First-principles data

SevenNet-l3i5 (machine-learned potential) predicts that Y<sub>2</sub>TaNbO<sub>8</sub> in C2 (-1.2% biaxial strain in the (010) plane) has a strain energy of 3.684 meV/atom and a mean biaxial stress (tension positive) of -3.881 GPa.
PBE predicts that Ca3PCl3 in Pm-3m has a calculated minimum vertical band gap of 1.846 eV.
HSE06@PBE predicts that GeSi<sub>15</sub> in P3m1 (+2.4% shear strain between [0001] and [11-20]) has a calculated minimum vertical band gap of 1.541 eV.
MACE-MPA-0 (machine-learned potential) predicts that a two-dimensional structure of Sb<sub>2</sub>SeTe<sub>2</sub> (-0.5% uniaxial strain along a shortest lattice vector) has a frequency of the lowest Γ-point optical mode (negative values denote imaginary frequencies) of 49.56 cm^-1.
PBEsol predicts that Ga<sub>2</sub>Se<sub>3</sub> in P6<sub>1</sub>22 (at 6 GPa) has a mean atomic volume of 21.6 A^3/atom. Experimentally, Ga2Se3 (Cc) at ambient pressure has a volume of 24.56 Å³/atom (diffraction).
PBE predicts that CoIrNi<sub>2</sub>Ge<sub>4</sub> in Pm has a mean atomic volume of 14.4 A^3/atom.
PBE predicts that C<sub>3</sub>Si in P6<sub>3</sub>mc has a heat of formation of 0.43 eV/atom.
LDA predicts that SbVAs2F2 in No. 187 ((0001)-plane biaxial strain: -4.5%) has an electronic DOS in a window of about ±0.2 eV centered on the Fermi energy of 0.432 states/eV per atom.
r2SCAN gives EuMg<sub>2</sub>Bi<sub>2</sub> in P-3m1 (+2.4% biaxial strain in the (0001) plane, other dimensions held) a net magnetization of 1.40 μB/atom. Experiment gives unstrained EuMg2Bi2 (trigonal CaAl2Si2-type, P-3m1) a saturation moment per atom of 1.36 μB (single crystal, 2 K, SQUID magnetometry).
PET-OMAD-S (machine-learned potential) gives RhCu3 in Cmmm (+0.75% biaxial strain in the (001) plane) a frequency of the lowest Γ-point optical mode (negative values denote imaginary frequencies) of 85.44 cm^-1.
PET-OMat-S (machine-learned potential) predicts that Au<sub>5</sub>Sb in R32 has an elastic tensor component C<sub>44</sub> of 22.08 GPa.
RPBE gives BaCaZr<sub>2</sub>O<sub>6</sub> in Imm2 (remark: doubtful: it includes the strain energy of another functional's geometry) a heat of formation of -3.19 eV/atom.
LDA gives 1T-HfS<sub>2</sub> in P-3m1 (-2% biaxial strain in the (0001) plane) a calculated band gap of 0.43 eV. In the lab, unstrained HfS2 (P-3m1) shows a band gap of 1.96 eV.
rVV10 predicts that ZrTaNb<sub>2</sub>N<sub>4</sub> in R-3m (remark: doubtful: it includes the strain energy of another functional's geometry) has a heat of formation of -1.15 eV/atom.
PBEsol predicts that CdZn<sub>6</sub>O<sub>7</sub> in Imm2 has a largest O–ligand distance in the first coordination shell of 2.189 angstrom.
PBE+D3 gives A-type Lu<sub>2</sub>O<sub>3</sub> (+0.75% biaxial strain in the (0001) plane) a calculated band gap of 3.74 eV. As measured, unstrained Lu2O3 (Ia-3) has a band gap of 5.79 eV (optical spectra).